Computed values

crystal	space group	case	functional	remark	average volume per atom [Å³ per atom]	experimental value
Cd₈S₃O₂SeTe₂	Pmm2, orthorhombic	-	DFT (PBEsol)	-	24.8	-
K₂AgAuS₂	C2/m, monoclinic	-	DFT (PBEsol)	-	26.3	-
Ti₃NbCoAl₅	P4mm, tetragonal	-3% uniaxial deformation along [001]	DFT (PBEsol)	-	14.8	-
WO3	P6322	-	WC	-	11.9	WO3 (P21/c): volume 13.24 Å³/atom (diffraction)
Al₅InN₂As₄	P3m1, trigonal	-	DFT (PBEsol)	-	19.2	-
YGe₂	I4/mmm, tetragonal	-	MS2	-	20.5	-
Co₂NiAl₅	R-3m, rhombohedral	P = 4.5 GPa	DFT (PBEsol)	-	13.1	-
Ti₂S₃	R-3, rhombohedral	-	DFT (PBEsol)	-	16.9	-
SnTe₃	P4/nmm, tetragonal	-	DFT (PBEsol)	-	31.0	-
chalcopyrite CuBSe₂	-	(100)-plane biaxial strain: +0.5%	HSE06 hybrid DFT	-	17.0	-
Mn2Rh3Sb	P-3m1	+3% biaxial strain in the (0001) plane	DFT (PBEsol)	-	15.2	-
ZrNb₂Ti₃Ge₂Si	Amm2, orthorhombic	(010)-plane biaxial strain: -1.2%	DFT (PBEsol)	-	16.1	-
CsNa₂BiSe₄	I-42m, tetragonal	-	SCAN+rVV10	-	33.6	-
Pb₂SnTiO₆	Fm-3m, cubic	-	DFT (PBEsol)	-	12.8	-
Ba3SrFe2Se9	P3m1	at 1.5 GPa	DFT (PBEsol)	not the ground state	26.8	-
Ti₂Al₂WRu₃	P4mm, tetragonal	-	SevenNet-0 (machine-learned potential)	-	14.7	-
MnAu₂	I4/mmm, tetragonal	-	HSE06 hybrid DFT	-	17.1	-
RhSbTe	Pmn2₁, orthorhombic	-	r2SCAN meta-GGA	-	23.1	-
Cd2Hg2STe3	P3m1	-	DFT (PBEsol)	-	31.9	-
Ti₃Pd₂PtGe₂Si	Amm2, orthorhombic	+3% uniaxial deformation along [001]	DFT (PBEsol)	-	15.1	-
Sr₂Ni₆Sn	C2/m, monoclinic	+0.5% uniaxial deformation along [100]	r2SCAN meta-GGA	-	16.8	-
ScHSSe	Cmc2₁, orthorhombic	(010)-plane biaxial strain: +1%	PET-MAD-S 1.6+D3(BJ) (machine-learned potential)	-	21.9	-
ZrTiIr4Cu2	P4/mmm	-	r2SCAN meta-GGA	-	14.4	-
Cd₂Pb₄Se₃S₃	P1, triclinic	-	PET-OMAD-S (machine-learned potential)	-	25.2	-
Mg₂ZnCdO₄	C2/m, monoclinic	-	DFT (PBEsol)	-	10.4	-
CsMg4SbAs2	P4/mmm	-1% biaxial strain in the (100) plane	r2SCAN meta-GGA	-	28.4	-
CdSnO₃	R-3c, rhombohedral	(0001)-plane biaxial strain: +1%	SevenNet-0+D3(BJ) (machine-learned potential)	-	12.7	-
TaRuCoGa	F-43m, cubic	-	OFR2	-	13.7	-
Cu₅Fe	Cmmm, orthorhombic	-	r²SCAN+rVV10	-	11.5	-
Sr₂CaZr₃O₉	Pm, monoclinic	-	MACE-MPA-0 (machine-learned potential)	-	14.0	-
YPt2P2	P4/nmm	-	DFT-LDA	-	16.6	-
FeCoPtNi	P2/m, monoclinic	(100)-plane biaxial strain: -1%	PET-OMat-S (machine-learned potential)	-	12.3	-